At the revPBE level, BaN6 (space group P21/m, #11) shows a volume of 17.8 Å³ per atom.
According to HSE06+D3, Ta2Mn3O8 (space group I41/a, #88) (remark: D3 may have made this false) has a theoretical minimum direct band gap of 3.84 eV.
At the G0W0 from r²SCAN, plus r²SCAN's shift by spin-orbit coupling level, double perovskite WMgBa2O6 (on the r2SCAN structure) shows a theoretical E_g of 4.75 eV.
According to HSEsol, PtAs2 (space group Pa-3) has an isotropic shear modulus of 110 GPa, an isotropic modulus of elasticity E of 271 GPa, a ν (polycrystalline) of 0.238, a c11 of 372 GPa, a c12 of 73.3 GPa and a c13 of 73.3 GPa.
According to HSEsol, Cs2In2Te6O16 (space group P-1, #2) has a theoretical minimum direct band gap of 4.43 eV.
According to r2SCAN, SrLiBO3 (space group P21/c, #14) has a cohesive energy E_coh of 5.87 eV per atom.
At the RPBE level, monoclinic GeP (remark: it relaxed far from the starting structure) shows a theoretical minimum direct band gap of 1.72 eV. In experiments on GeP (C2/m), the band gap is 0.9 eV.
According to AM05, In5CoCe (space group P4/mmm, #123) has a volume of 21.9 Å³ per atom. In the lab, it shows a volume of 22.80 Å³/atom (diffraction).
At the rev-vdW-DF2 level, SbSBr (space group Pnma, #62) shows a volume of 26.8 Å³ per atom. When it is measured, the volume is 26.75 Å³/atom (diffraction).
At the vdW-DF3-opt2 level, ZnBi2B2O7 (space group Pba2, #32) shows an isotropic shear modulus of 46.7 GPa, an isotropic modulus of elasticity E of 122 GPa, a ν (polycrystalline) of 0.303, a c11 of 172 GPa, a c12 of 69.0 GPa and a c13 of 70.3 GPa.
According to r²SCAN-L, NiPS3 (space group C2/m, #12) has a formation enthalpy of -0.36 eV per atom.
According to r²SCAN+D4, K3B6O10Cl (space group R3m) has a formation enthalpy of -2.58 eV per atom.
At the vdW-DF3-opt2 level, L12 AlNi3 shows a volume of 11.1 Å³ per atom.
According to r²SCAN+D4, pyrite-type RhSe2 has a cell length a of 6.026 Å. In experiments on it, a = 6.002 Å (pyrite, 66.7 at.% Se, X-ray powder diffraction).
According to LC-ωPBE, wurtzite ZnS (on the r2SCAN structure) has a theoretical E_g of 8.35 eV. As measured, ZnS (P63mc) has a band gap of 3.91 eV (2H, 2 K, gap at Gamma).
According to PBE0, orthorhombic perovskite MnNaF3 has a cell length a of 5.764 Å, a unit-cell parameter b of 8.020 Å and a lattice constant c of 5.544 Å. In experiments on it, a = 5.747, b = 8.004, c = 5.548 Å (diffraction, on the paper's own axes).
According to LAK, AuSe (space group C2/m) has a cell length a of 9.054 Å, a unit-cell parameter b of 3.748 Å, a lattice constant c of 6.610 Å and an interaxial angle β of 102.88 deg. In the lab, it shows a = 8.363 Å (powder X-ray diffraction, on the paper's own axes).
At the AM05 level, V2AlC MAX phase (space group P63/mmc) shows an isotropic shear modulus of 143 GPa, an isotropic modulus of elasticity E of 341 GPa, a ν (polycrystalline) of 0.192, a c11 of 364 GPa, a c12 of 78.9 GPa and a c13 of 108 GPa. Experimentally, it has a shear modulus of 116 GPa, a Young's modulus of 283 GPa (211 MAX phase) and a Poisson's ratio of 0.2 (211 MAX phase).
According to BLYP, MgTe2O5 (space group Pbcn, #60) has a cell length a of 7.534 Å, a unit-cell parameter b of 10.955 Å and a lattice constant c of 6.150 Å. As measured, MgTe2O5 (Pbcn) has a = 7.239, b = 10.658, c = 5.988 Å (295 K, diffraction, on the paper's own axes).
At the r2SCAN level, tetragonal Mo5Si3 shows a cell length a of 9.642 Å and a lattice constant c of 4.894 Å. In the lab, it shows a = 9.642, c = 4.909 Å.
According to SCAN, RuO2 (space group P42/mnm, #136) has a m_spin(Ru) of 0.79 Bohr magnetons.
According to HSE06, willemite (Zn2SiO4) has a cell length a of 14.000 Å and a lattice constant c of 9.325 Å. In the lab, it shows a = 13.93, c = 9.31 Å (willemite).
According to HSEsol, tetragonal scheelite VBiO4 has an ε_∞ of 6.02.
At the CAM-B3LYP level, In2HgTe4 (space group I-42m, #121) (on the r2SCAN+rVV10 structure) shows a theoretical minimum direct band gap of 3.42 eV. Experimentally, it has a band gap of 0.9 eV (defect stannite, single crystal, 300 K, direct, E perpendicular to c, electroreflectance).